Simulation summary

1. 3R-indium monoselenide: B3LYP (remark: it relaxed far from the starting structure) lattice constant a 4.139 Å, lattice constant c 39.268 Å; vs lab value: a = 4 Å (rhombohedral, X-ray diffraction)
2. Tl3CuNb2Se12 [P21/c]: PBE (remark: it relaxed far from the starting structure) volume 29.2 Å³/atom; vs lab value: volume 26.09 Å³/atom (175 K, diffraction)
3. L21 Ru2MnGa: PBE volume 13.4 Å³/atom
4. K3GdF6 [P21/c]: PBEsol spin moment of Gd 6.77 μB
5. Cs2ZnSn3Se8 [P212121]: SCAN energy of formation -0.75 eV/atom
6. Ca3WO6 [P21/c]: optB86b-vdW lattice constant a 5.521 Å, lattice constant b 5.817 Å, lattice constant c 9.685 Å, cell angle β 124.44 degrees; vs lab value: a = 5.54, b = 5.79 Å (powder XRD, on the paper's own axes)
7. neodymium zirconate [Fd-3m]: SCAN (remark: without LO-TO splitting) top optical phonon 756 cm-1
8. wurtzite zinc oxide: PBE0 lattice constant a 3.248 Å, lattice constant c 5.221 Å; vs lab value: a = 3.25, c = 5.206 Å (wurtzite, powder, biosynthesised at pH 12, crystallite size about 15 nm, X-ray diffraction)
9. Cs2Sb [Pnma]: LAK volume 51.4 Å³/atom; vs lab value: volume 46.27 Å³/atom (diffraction)
10. AlB2-type chromium diboride: vdW-DF-cx spin moment of Cr 1.13 μB; vs lab value: ordered moment 0.5 μB (hexagonal C32 (AlB2-type), single crystal, for Cr, neutron scattering)
11. FeB-type YPt [Pnma]: RPBE lattice constant a 7.152 Å, lattice constant b 4.552 Å, lattice constant c 5.633 Å
12. hexagonal lutetium manganite [P63cm]: r2SCANh volume 11.8 Å³/atom; vs lab value: volume 11.96 Å³/atom (293 K, diffraction)